Computed values

| crystal | space group | functional | calculated lowest direct bandgap [eV] | calculated band gap including spin-orbit coupling [eV] | measured |
|---|---|---|---|---|---|
| PbSb2O6 | P-31m | HSE06 | 3.75 | 3.21 | optical gap = 3.54 eV (taking the edge as indirect, at an unstated temperature, by diffuse reflectance, on a powder) |